formula & symmetry & system & theory & remark & calculated bandgap [eV] & observed \\
\hline
InGaPSb & P3m1 & - & TASK & - & 0.76 & - \\
Zr₃SeTe₅ & P3m1, #156 & biaxial ε_∥ = -1.6%, (0001) plane & rVV10 & - & 0.00 & - \\
MgFePt2 & P4/mmm & +1% biaxial strain in the (001) plane, other dimensions held & r²SCAN & - & 0.00 & - \\
SnSi₆C & P3m1, #156 & under 15 GPa & HSE & - & 0.00 & - \\
WN₂ (tungsten dinitride) & P6̄m2, #187 & biaxial ε_∥ = -2.4%, (101̄0) plane & GGA-PBEsol & - & 1.12 & - \\
YScZr & P3m1 & - & HSE & - & 0.00 & - \\
SrRhAl6 & P4/mmm & - & r2SCAN+SOC & - & 0.00 & - \\
CdZn₆Te₇ & R3m, #160 & - & HSE & - & 1.93 & - \\
AgCd₂AlS₄ & I4̄2m, #121 & - & HSE & - & 2.48 & - \\
PdNi₅ & P6̄m2, #187 & - & r²SCAN & - & 0.00 & - \\
SrMgGa₃ & I4̄m2, #119 & lattice parameters set to SrMgAl₃ values & HSE & - & 0.00 & - \\
Rh₃Sn & P6₃/mmc, #194 & - & GGA-PBEsol & - & 0.00 & - \\
In₄SSe₃Te₂ & R3m, #160 & lattice parameters set to Sb₄SSe₃Te₂ values & HSE06+D3(BJ) & - & 0.00 & - \\
La6Cu2SiGeSe14 & P3 & - & r2SCAN+D3(BJ) & - & 1.75 & - \\
Hf2N2S & P-3m1 & +1.5% uniaxial strain along [0001] & N12 & - & 0.85 & - \\
Ag₃TiF₇ & R3m, #160 & +2% strain along the [112̄0] axis, no transverse cell relaxation & HSE & - & 3.39 & - \\
1T-niobium(IV) telluride & P3̄m1, #164 & +2.25% strain along the [112̄0] axis, no transverse cell relaxation & HSE12 & - & 0.00 & unstrained NbTe2 (C2/m): band gap 0 eV (a metal, no gap) \\
tetragonal double perovskite Sr₂GaSbO₆ & - & - & HSE & - & 3.23 & band gap 3.83 eV (B-site ordered tetragonal double perovskite, powder, 300 K, diffuse reflectance) \\
PtCu & P4mm, #99 & - & HSE12 & - & 0.00 & - \\
wurtzite magnesium selenide & - & biaxial ε_∥ = +2%, (0001) plane & evGW0@PBEsol & - & 4.11 & unstrained MgSe (zinc blende, F-43m): band gap 4.05 eV (300 K) \\
Cu₄TiTe₂S₂ & Fmm2, #42 & - & r2SCAN+SOC & - & 0.91 & - \\
RbMg₄Bi₃ & P4/mmm, #123 & - & TASK & - & 1.52 & - \\
PtSiS & Pca2₁, #29 & under 5 GPa & GGA-PBEsol & - & 1.35 & - \\
Hf2S3Se & Pm & -0.75% biaxial strain in the (100) plane & DFT-LDA & - & 0.30 & - \\
In2AlGaP3As & Cm & +1% biaxial strain in the (010) plane & DFT-LDA & - & 0.62 & - \\
Ti₂V₂CN₃ & Imm2, #44 & - & OFR2 & - & 0.00 & - \\
Ba₂ScAgO₄ & P4/mmm, #123 & - & HSE & - & 3.22 & - \\
WSTe & R3m, #160 & biaxial ε_∥ = +2%, (0001) plane & HSE06+D3(BJ) & - & 0.57 & - \\
CaLu2SbN & P4/mmm & - & HISS+SOC & - & 0.00 & - \\
ZrTiNb₄Mo₆ & C2/m, #12 & - & optB88-vdW & - & 0.00 & - \\
MgTiPd₂ & Immm, #71 & - & HSE & - & 0.00 & - \\
CoPdNi4 & Cmmm & +0.75% biaxial strain in the (001) plane & HSE & doubtful: the cell isn't fully relaxed & 0.00 & - \\